Computed values

Calculations on Sr3GaN3 (P63/m) with the study of doping limits (r2SCAN, against HSE06's band edges) yield an n-type Fermi-level pinning position below the conduction band edge of -1.40 eV and a p-type pinning energy relative to the VBM of 1.02 eV.

Calculations on the Cu2BeSnTe4 (001) surface (I-42m) with r2SCAN+rVV10 yield an E_surf of 0.52 J/m^2.

Calculations on Sc4GeTe4 (R-3m) with r2SCAN yield a magnetization M of 0.00 μ_B/atom.

With r2SCAN, we obtain for Ta18MoGe11 (P1) (no spin) a calculated E_g of 0.00 eV.

With r2SCAN, we obtain for Sc7TaW12O48 (P1) a formation energy per atom of -2.73 eV atom⁻¹.

With r2SCAN, we obtain for V5Mn4Os (P4/mmm) a formation energy per atom of -0.25 eV atom⁻¹.

Calculations on alpha-sodium trioxovanadate(V) with r2SCAN yield a r2SCAN-calculated ε_inf of 3.17.

Calculations on pyrochlore gadolinium zirconate with r2SCAN (on a learned potential's structures, which DFT didn't relax again where its forces were small, with any size correction from that potential's own relaxations) (remark: here with no correction for the supercell's size) yield an interstitial Cu migration barrier along the lowest-energy path of 1.393 eV.

With HSE06, we obtain for KDyTiO4 (Pbcm) (remark: 4f levels left out) a calculated E_g of 4.03 eV.

Calculations on the (103) surface of DyNi2P2 (I4/mmm) with PET-MAD, on structures that it relaxed and DFT didn't (remark: on (103), nearest to Ni) yield a CH4 dissociation final-state energy E_FS (adjacent fragments, ML potential energies and geometries) of 0.79 eV.

Calculations on Cu2BeSiTe4 (I-42m) with r2SCAN yield a r2SCAN-calculated ε_inf of 10.77.

Calculations on interstitial F in YHfN2 (R-3m) with r2SCAN yield a binding energy of a single interstitial F atom of 1.85 eV, a relaxation volume of one F interstitial of 11.3 Å³ and a change in total cell magnetisation on addition of one fluorine atom of 0.00 Bohr magnetons.

With r2SCAN, we obtain for V2Te2O9 (Fdd2) a calculated E_g of 2.53 eV. Experiment gives it a band gap of 2.0 eV (single crystal, absorption edge).

With rev-vdW-DF2, we obtain for MoS7F48 (Im-3m) a D_calc of 2.43 g/cm³ and an energy relative to the most stable decomposition products of 10 meV/atom.

With r2SCAN+rVV10, we obtain for HgSn3SbAs (P21/m) a D_calc of 7.90 g/cm³, an energy relative to the most stable decomposition products of 69 meV/atom, an atomization energy per atom of 2.80 eV atom⁻¹ and a N(E_F) of 0.40 per eV per atom.

Calculations on BeSnAsP (Cc) with r2SCAN yield a formation energy per atom of -0.27 eV atom⁻¹.